Calculated properties

Measurements on Si2ON2 (Cmc21) find a volume of 11.76 Å³/atom (diffraction). Si2ON2 in Cmc21 was studied in vdW-DF3-opt2, where its V/N equals 11.9 Å³ per atom.